Within LDA, trigonal MnIr11Sn12 in P-31m, no. 162 is found to have a density of states within about 0.4 eV of the Fermi level of 0.506 states/eV per atom, a spin polarisation near the Fermi level of -12.88 % and a largest spin moment on one atom of 3.217 μB. Within LDA, trigonal Sc3Si5 in P31m, no. 157 is found to have a density of states within about 0.4 eV of the Fermi level of 0.370 states/eV per atom. A neutral Sc vacancy in rhombohedral Sc2Co3Pt in R-3m, no. 166 (24-atom cell, from the pure elements) was studied in LDA (remark: doubtful: it includes the strain energy of another functional's geometry), where its defect formation energy equals 3.53 eV. A two-dimensional structure of rhombohedral ZrSHBr in R3m, no. 160 (1 layer) was studied in HSEsol, where its computed smallest direct gap equals 2.928 eV. Within PET-MAD-S 1.6 (machine-learned potential), tetragonal Mg3Au2In in P4/mmm, no. 123 is found to have a volume of 19.2 Å³/atom. the rhombohedral ordered Mg0.5Cd0.5Se (11-20) surface in R-3m, no. 166 (5.9 Å film) was studied in LDA, where its work function equals 4.89 eV. Within r2SCAN, the (010) surface of V5Ge in Cmmm (18.4 Å film) is found to have a surface energy of 3.18 J/m2. Within HISS, a P-on-O substitution (site 3 of 3) in monoclinic NaCr3O8 in C2/m, no. 12 (1 in 24) is found to have a computed widest gap near the Fermi level of 2.304 eV, a computed gap between filled and empty levels of 2.304 eV, a net spin moment of the cell of 10 μB and a largest spin moment on one atom of 2.618 μB. chalcopyrite AgAlS2 in I-42d was studied in DD-RSH-CAM, where its computed widest gap near the Fermi level equals 3.782 eV and its computed gap between filled and empty levels equals 3.782 eV. In experiments on it, the band gap is 3.13 eV (single crystal, room-temperature gap). the orthorhombic Sc5Si2Te2 (001) surface in Cmce, no. 64 (10.8 Å film) was studied in PBEsol, where its work function equals 2.94 eV. The (100) surface of V5Al2 in C2/m (9.1 Å film) was studied in r2SCAN, where its work function equals 3.91 eV. The (110) surface of SrBiF5 in C2/c (8.4 Å film) was studied in HSE06, where its computed band gap equals 6.53 eV. Within HSE06, a neutral Mg-on-Zn antisite in Mg6ZnGa in C2/m (32-atom cell) is found to have a density of states within about 0.4 eV of the Fermi level of 0.337 states/eV per atom. Within PBEsol, MgHgZn4Te6 in Cm is found to have an energy of formation of -0.41 eV/atom. A neutral In vacancy in Mg3La3AuIn2 in P31m (27-atom cell, from the pure elements) was studied in r2SCAN, where its defect formation energy equals 2.03 eV. A Ti-on-Cr substitution in hexagonal Zr2Cr3Si in P63/mmc, no. 194 (1 in 18) was studied in PBEsol, where its substitution energy equals 0.37 eV.